PbSb2O6-type strontium metaantimonate (space group No. 162) was studied in PBE (remark: without LO-TO splitting), where its top zone-centre optical mode equals 629 cm⁻¹. Within PBEsol, Ba$_{2}$HfZrO$_{6}$ (space group No. 123) (under 6 GPa pressure) (remark: without LO-TO splitting) is found to have a top zone-centre optical mode of 777 cm⁻¹. titanium disulfide (space group No. 194) (-1% axial strain in the [0001] direction) was studied in GFN1-xTB (tight binding) (remark: doubtful: it relaxed to a cell whose proportions differ from the given one's by over 8%; without LO-TO splitting), where its top zone-centre optical mode equals 367 cm⁻¹. tetragonal tin monoxide (+2.4% uniaxial deformation along [001], cell otherwise fixed) was studied in LDA (remark: without LO-TO splitting), where its top zone-centre optical mode equals 470 cm⁻¹. Within PET-OMAD-S+D3(BJ) (machine-learned potential), chalcopyrite copper gallium diselenide (+1.5% (001) biaxial strain) (remark: without LO-TO splitting) is found to have a top zone-centre optical mode of 248 cm⁻¹. When unstrained CuGaSe2 (I-42d) is measured, the highest zone-centre phonon is 257 cm⁻¹ (polarised infrared reflectivity). Within MACE-MPA-0+D3(BJ) (machine-learned potential), Mg2AsCl (space group P3m1) (remark: without LO-TO splitting) is found to have a top zone-centre optical mode of 322 cm⁻¹. purple plague (Al2Au) (space group Fm-3m) was studied in PBEsol (remark: without LO-TO splitting), where its top zone-centre optical mode equals 265 cm⁻¹. Within PBE, InAlNSb (space group No. 156) (+2% uniaxial deformation along [0001], cell otherwise fixed) (remark: without LO-TO splitting) is found to have a top zone-centre optical mode of 628 cm⁻¹.